Calculated properties

PET-OMat-S (machine-learned potential) gives K (Im-3m, no. 229) an incompressibility of 4 GPa. Measurements on it find a bulk modulus of 3.3 GPa (300 K). DFT (PBE) predicts that Co3Pd2BiAs (Fd-3m) has a calculated Eg sampled on the k-grid (possibly larger than the full-zone gap, set to 0 when less than 0.1 eV) of 0.00 eV. DFT (PBEsol) gives Ti2YScO6 (P3m1, no. 156) a magnetic moment per atom of 0.2 Bohr magnetons per atom. PBEsol+D3(BJ) predicts that Li4Au2SnPb (R3m, no. 160) has a DOS near EF (about ±0.2 eV) of 0.258 states/eV per atom. DFT (PBEsol) gives FePd (R-3m, no. 166) a magnetic moment per atom of 1.6 Bohr magnetons per atom. Experimentally, Fe0.5Pd0.5 (alloy, Fm-3m) has a saturation moment per atom of 1.586 μB. rev-vdW-DF2 predicts that h-BN (-2.4% uniaxial strain along [1-100], other dimensions held) has a lowest optical phonon frequency at Γ (imaginary shown as negative) of 36.28 cm-1. PET-OMat-S (machine-learned potential) predicts that an atomically thin sheet of InGaSe2 (-0.8% uniaxial strain in its plane, at right angles to a shortest lattice vector) has a lowest optical phonon frequency at Γ (imaginary shown as negative) of 40.47 cm-1. WC predicts that Li2Y (Fd-3m, no. 227) (on the lattice of Li2Ca) has a DOS near EF (about ±0.2 eV) of 0.972 states/eV per atom. r2SCAN+rVV10 predicts that 3R-MoS2 has a mean atomic volume of 18 A^3/atom. Measurements on it find a volume of 17.68 Å³/atom (diffraction). DFT (r2SCAN) predicts that WMo3N4 (P-3m1, no. 164) (-0.75% uniaxial strain along [0001]) has a DOS near EF (about ±0.2 eV) of 0.341 states/eV per atom, an energy relative to the unstrained structure of 1.218 meV atom⁻¹ and a uniaxial stress (tension positive) of -5.096 GPa. DFT (PBE) predicts that Pb2HgS3 (Immm, no. 71) has a formation enthalpy of -0.4 eV atom⁻¹. DFT (PBE) predicts that Pd3Co3GeSi2 (P-6, no. 174) (no spin) has an a-axis length of 6.081 Å, a c-axis lattice parameter of 3.655 Å, a mass density of 8.866 g cm⁻³ and a mean nearest-neighbour (NN) spacing of 2.376 Å. mBJ gives Hf2ZrTiS8 (P-42m, no. 111) a calculated VBM–CBM gap of 1.2 eV. DFT (r2SCAN) gives Cs2SiCl2F4 (I4/mmm) (-0.5% biaxial strain in the (110) plane) an electron band mass of 0.51 m_0. rSCAN predicts that AgInTe2 (R3m, no. 160) has a DOS near EF (about ±0.2 eV) of 0.150 states/eV per atom. PBE+D2 gives MoSTe (R3m, no. 160) (at 2 GPa) a hole conductivity effective mass (directional harmonic mean) of 0.812 m_0.